Simulation summary

crystal, symmetry, system, method, computed band gap [eV], lab value
BaMg₂P₂, P-3m1, -, PBE0@PBE, 2.45, -
Bi₄Sb₃AsSe₆Te₆, Pm, -, HSE06+D3(BJ), 0.36, -
AgCuAu2Sn2, Immm, -, PW91, 0.00, -
SiGeN₂O, Cc, -, HSE06@PBE, 5.42, -
K₂PtC₂, P-3m1, -, r2SCAN+rVV10, 1.04, -
In3P2Sb, I-4m2, -, HSE06 hybrid DFT, 0.59, -
Sb₂SeTe₂, R3m, "2D sheet, 1-layer", PBE+D3(BJ), 0.86, "bulk Sb2SeTe2 (alloy, R-3m): band gap 0.38 eV (4.2 K, infrared transmission)"
CoAuSi₂, Pmn2₁, "(100)-oriented surface, slab thickness = 3.5 Å", r2SCAN+rVV10, 0.00, -